Simulation summary

MACE-MPA-0 (machine-learned potential) predicts that HfSiC₂ (space group P3m1) has a ΔHf of -0.14 eV per atom. DFT-LDA predicts that In3P2As (space group P3m1) has an average volume per atom of 25.6 Å³ per atom. HSE06@PBE predicts that a nanosheet of NbTaSe₂S₂I₄ (uniaxial strain εyy = +3%, y in-plane and ⊥ shortest lattice vector) has an electron affinity (EA) of 3.23 eV. DFT (PBEsol) predicts that Co (space group Im-3m) has a crystallographic density Dx of 9.156 g/cm^3, a mean nearest-neighbour distance of 2.403 Å, a cell parameter a of 2.775 Å and an avg. NN distance at the Co site (8 neighbors) of 2.403 Å. In experiments on Co (Im-3m), a = 2.827 Å (bcc). In experiments on Co (α, hexagonal, P63/mmc), the density is 8.85 g/cm³ (293 K). MACE-MPA-0 (machine-learned potential) predicts that Zr₃HfO₈ (space group P-4m2) (+6.75% [001]/[110] shear strain) has a total energy per atom referenced to zero strain of -1.112 meV per atom and a τ of 0.259 GPa. WC gives PdPtFeMn (space group Pmmm) (constrained to the MnFePtNi lattice) a density of states within about 0.2 eV of the Fermi energy of 1.141 states/eV per atom, a spin polarization near the Fermi level of -12.66 % and a largest local spin magnetic moment μ_spin of 3.159 μB. DFT (PBE) gives Cd2SeTe (space group R-3m) a density of states within about 0.2 eV of the Fermi energy of 0.322 states/eV per atom and a Fermi-surface average of vF of 4.353 10⁵ m/s. B3LYP predicts that GeSiO₄ (space group P2₁2₁2) (under 8 GPa) has a theoretical direct band gap of 5.500 eV. r2SCAN meta-GGA gives moganite (SiO2) (space group C2/c) an electron band mass of 0.50 m0. Experimentally, SiO2 (amorphous) has an electron mass of 0.5 m_e (film, tunnelling effective mass, thermally grown thin oxide, Fowler-Nordheim tunnelling). HSE06@PBE predicts that rhombohedral lanthanum oxide fluoride (space group R-3m) has a theoretical energy band gap of 6.64 eV. MACE-MPA-0 (machine-learned potential) gives Ti₄Si₃Ge (space group P2/m) (remark: doubtful) a ΔHf of -0.51 eV per atom. r2SCAN+D3(BJ) predicts that elemental selenium (Se) (space group Pm-3m) has a bulk elastic modulus of 81 GPa. In experiments on Se (phase not stated), the bulk modulus is 9.1 GPa (measurement temperature between 1 and 300 K). DFT (PBEsol) predicts that Nb₃HfO₈ (space group Cmmm) (uniaxial [100] strain of +1.6%) has a cell parameter a of 6.934 Å, a b of 6.923 Å, a unit-cell edge length c of 5.980 Å, a crystallographic density Dx of 6.769 g/cm^3, a mean nearest-neighbour distance of 2.039 Å and a shortest Nb–neighbor distance in the first coordination shell of 2.023 Å. DFT (PBE) predicts that GaMg₂Li (space group Fm-3m) has an average volume per atom of 18.7 Å³ per atom. Measurements on it find a volume of 17.72 Å³/atom (diffraction). TPSS predicts that CrTaN2 (space group P4/mmm) (spins ferromagnetic) has a density of states within about 0.4 eV of the Fermi energy of 0.434 states/eV per atom, a spin polarization near the Fermi level of 3.54 % and a largest local spin magnetic moment μ_spin of 2.485 μB. DFT-LDA gives CuNi₂Mn (space group Cmmm) (uniaxial [100] strain of +1%) a distance from Mn to its farthest first-shell neighbor of 2.514 Å and an average strain perpendicular to the loading direction of -0.311 %.